| crystal | symmetry | experiment | method | result |
|---|---|---|---|---|
| Li₇N₂F | R-3m | - | HSE06 hybrid DFT | formation enthalpy -0.85 eV/atom |
| VCr2Os2 | I4/mmm | - | GGA-PBE | magnetization M 0.00 μ_B/atom |
| Sr₂Lu₂O₅ | Cmcm | - | r2SCANh | volume per atom 14.8 Å³/atom |
| KAg2NbSe4 | I-42m | - | r2SCAN+rVV10 | volume per atom 27.2 Å³/atom |
| K₂AgAs | Cmcm | K2AgAs (C2221): volume 29.86 Å³/atom (diffraction) | GGA-PBE | volume per atom 30.8 Å³/atom |
| RbCuMnS₂ | I-4m2 | - | r2SCAN linear response, mean field | mean-field Néel temperature T_N from linear-response theory 570 K |
| CaCu2S2 | P-3m1 | - | r2SCANh | calculated minimum direct band gap 2.34 eV; calculated density 4.47 g/cm³; ΔE vs. competing phases -2 meV atom⁻¹ |
| SrAcCuH₆ | I4mm | - | r2SCANh | volume per atom 11.6 Å³/atom |